Within DFT-r2SCAN, Fe10MnCo (space group P-1) (remark: doubtful: the run may have ended in a false, metastable or unconverged electronic or spin state) is found to have a volume per atom of 11.6 Å^3/atom.
Fe3Pd3Co2 (space group No. 47) was studied in DFT-PBEsol, where its volume per atom equals 12.5 Å^3/atom.
Sr2TeSe2 (space group No. 139) was studied in DFT-HSE06, where its volume per atom equals 31.1 Å^3/atom.
Within DFT-PBEsol, W3Pd2 (space group I4/mmm) is found to have a volume per atom of 15.1 Å^3/atom.
Within DFT-r2SCAN, Y8C2BiSb3 (space group No. 38) is found to have a volume per atom of 26.0 Å^3/atom.
Within OFR2, Ir3Pt2Al5 (space group No. 123) (biaxially strained by -2% in the (001) plane) is found to have a volume per atom of 13.6 Å^3/atom.
Within MACE-MPA-0+D3(BJ) (machine-learned potential), carbon dioxide (space group No. 136) (P41212 starting geometry) (remark: doubtful: it relaxed to a cell whose proportions differ from the given one's by over 8%) is found to have a volume per atom of 17.1 Å^3/atom. Experiment gives CO2 (Pa-3) a volume of 14.82 Å³/atom (150 K, diffraction).
Within rev-vdW-DF2, LuSe5 (space group No. 63) (biaxially strained by -3% in the (010) plane) is found to have a volume per atom of 25.4 Å^3/atom.
BaLaFeSbO6 (space group No. 8) was studied in DFT-PBEsol, where its volume per atom equals 13.2 Å^3/atom.
LiLu2OsO6 (space group No. 14) was studied in SevenNet-0 (machine-learned potential), where its volume per atom equals 11.3 Å^3/atom.
Within DFT-r2SCAN, 2H-barium nickelate (space group No. 194) (biaxially strained by -1% in the (11-20) plane) is found to have a volume per atom of 13.0 Å^3/atom. Experiment gives unstrained BaNiO3 (P63/mmc) a volume of 13.20 Å³/atom (diffraction).
RuIrNi3Al5 (space group No. 8) was studied in SevenNet-0 (machine-learned potential), where its volume per atom equals 14.0 Å^3/atom.
CsRb3P2Br10 (space group No. 25) (at a pressure of 1.5 GPa) was studied in DFT-HSE06, where its volume per atom equals 33.8 Å^3/atom.
Mn3Ge (space group No. 221) (uniaxial strain ∥ [001]: +1.5%) was studied in WC, where its volume per atom equals 11.8 Å^3/atom.
Within DFT-PBEsol, mercury sulfide (space group No. 136) is found to have a volume per atom of 26.8 Å^3/atom. As measured, HgS (F-43m) has a volume of 25.05 Å³/atom (diffraction).
AgSmSe2 (space group No. 166) was studied in DFT-r2SCAN, where its volume per atom equals 24.8 Å^3/atom.
In4C3 (space group No. 166) (uniaxial strain ∥ [11-20]: +1.5%) was studied in DFT-r2SCAN, where its volume per atom equals 17.1 Å^3/atom.
AgLiIn2Te4 (space group No. 1) was studied in DFT-PBEsol, where its volume per atom equals 32.6 Å^3/atom.
Within rVV10, C5H9NSe3S (space group No. 1) is found to have a volume per atom of 13.0 Å^3/atom.
Within DFT-PBEsol, Al6NPAs4 (space group No. 6) is found to have a volume per atom of 19.9 Å^3/atom.
Sc4IrNi2Zn (space group No. 166) (uniaxial strain ∥ [1-100]: -0.5%) was studied in DFT-PBEsol, where its volume per atom equals 16.2 Å^3/atom.
LuNi2Ge2 (space group I4/mmm) was studied in rVV10, where its volume per atom equals 16.1 Å^3/atom.
Within DFT-r2SCAN, YHf2Al4 (space group I4/mmm) (+0.8% biaxial strain in the (001) plane) is found to have a volume per atom of 20.3 Å^3/atom.
Within PET-OMAD-S (machine-learned potential), ZnAlInS2Te2 (space group No. 5) is found to have a volume per atom of 26.8 Å^3/atom.